{"formula": "rhombohedral bismuth iodide", "xc": "r²SCAN+rVV10", "calculated smallest direct gap [eV]": 2.679, "expt.": "smallest direct gap = 1.96 eV (single crystal, spectroscopic ellipsometry)"}